Computed values

manganese(II) metasilicate (R-3)
functional: r2SCAN
net magnetic moment μ: 0.00 μB per atom

AgCo2 (P-3m1), same cell size and shape as RhCo2
functional: PBE
net magnetic moment μ: 1.09 μB per atom

rhombohedral CrCl3 (R-3)
functional: rev-vdW-DF2
net magnetic moment μ: 0.75 μB per atom
lab value: saturation moment per atom 0.75 μB (rhombohedral low-temperature phase, in a saturating field, 2 K, magnetization)

Fe6CoNi5 (P4/mmm), under biaxial strain of +3% in the (001) plane
functional: PBEsol
net magnetic moment μ: 1.69 μB per atom